rev-vdW-DF2 gives an ultrathin sheet of PbGa₂GeTe₂ (#12) (1 monolayer) a N(E) within ~0.2 eV of E_F of 0.050 states/eV per atom. PET-OMat-S (machine-learned potential) gives a neutral nitrogen vacancy (V(N)) (site 1 of 2) in Hf₅CN₄ (#166) (30-atom cell, μ_i = μ_i(pure element)) a ΔE_f of 3.4 eV. PBEsol gives rhombohedral perovskite LaAlO₃ a V/N of 11 Å³ per atom. As measured, it has a volume of 10.85 Å³/atom (diffraction). BLYP predicts that GeSi₂ (#15) (remark: doubtful: it includes the strain energy of another functional's geometry) has a formation energy per atom of 0.0 eV per atom. r²SCAN gives In substituting for Cd in CdAl2SO3 (R-3m) (1 in 4) a ΔE_sub of 0.4 eV. PBEsol gives PtNiSi₂ (#31) a lattice parameter a of 3.486 Å, a unit-cell edge length b of 5.345 Å, a c lattice constant of 5.773 Å, a density ρ of 9.570 g/cm³, an average nearest-neighbor distance ⟨d_NN⟩ of 2.345 Å and a shortest interatomic contact of 2.342 Å. PBE gives the (110) facet of B2 CoAl (#221) (18.1 Å thick) an E_surf of 2.1 J/m². PBE predicts that a thin film exposing the (001) face of TiSi (roughly 10 angstroms thick) has a N(E) within ~0.2 eV of E_F of 0.872 states/eV per atom.